First-principles data

Crystal & Symmetry & Method & Cell volume per atom [Å³/atom] & lab value \\
\hline
FeCr2S4 & C2/m & DFT-PBEsol & 13 & FeCr2S4 (Fd-3m): volume 17.85 Å³/atom (diffraction) \\
tetragonal FeCo4 & I4/m, no. 87 & EAM (force field) & 11 & - \\
tetragonal MnPd4Al5 & P4/mmm, no. 123 & DFT-PBEsol & 14 & - \\
Zn2SnSiN4 & Pmn21 & DFT-HSE06 & 12 & - \\
orthorhombic AlIn3N4 & Amm2, no. 38 & DFT-PBEsol & 15 & - \\
hexagonal Y3Rh2Au3 & P-62m, no. 189 & PET-OMAD-S (machine-learned potential) & 20 & - \\
orthorhombic PdAl3 & Pnma, no. 62 & DFT-PBEsol & 16 & - \\
CoPd2Ge8 & P-1 & DFT-PBEsol & 17 & - \\
orthorhombic Y6Ir3Co2NiZn3 & Imm2, no. 44 & PET-OMat-S (machine-learned potential) & 19 & - \\
rhombohedral V3Mn2Al2 & R-3m, no. 166 & DFT-PBEsol & 12 & - \\
YSc4AlN6 & P3m1 & DFT-r2SCAN & 11 & - \\
TiTaNb3 & C2/m & DFT-r2SCAN & 18 & - \\
rhombohedral SrNiCu2 & R3m, no. 160 & PET-OMat-S (machine-learned potential) & 19 & - \\
monoclinic Cu6Zn5Ge & P2/m, no. 10 & DFT-r2SCAN & 13 & - \\
trigonal Zr10Ga6N & P-31m, no. 162 & MACE-MPA-0 (machine-learned potential) & 19 & - \\
hexagonal WS2O & P6/mmm, no. 191 & DFT-r2SCAN & 23 & - \\
trigonal MgHf2Ni4Al & P-3m1, no. 164 & DFT-PBEsol & 14 & - \\
rhombohedral ScYAsSb & R3m, no. 160 & DFT-PBEsol & 24 & - \\
tetragonal VPd & P4/nmm, no. 129 & PET-OMat-S (machine-learned potential) & 14 & - \\
cubic Ti3Te & Pm-3n, no. 223 & optB88-vdW & 18 & - \\
MgCd2 & Fmmm & TM & 21 & - \\
rhombohedral Ta3V3Pt2 & R32, no. 155 & DFT-r2SCAN & 16 & - \\
monoclinic Ti2SnPtSe8 & C2/m, no. 12 & HSE06+D3 & 23 & - \\
Sc4TiN5 & I4/mmm & DFT-r2SCAN & 11 & - \\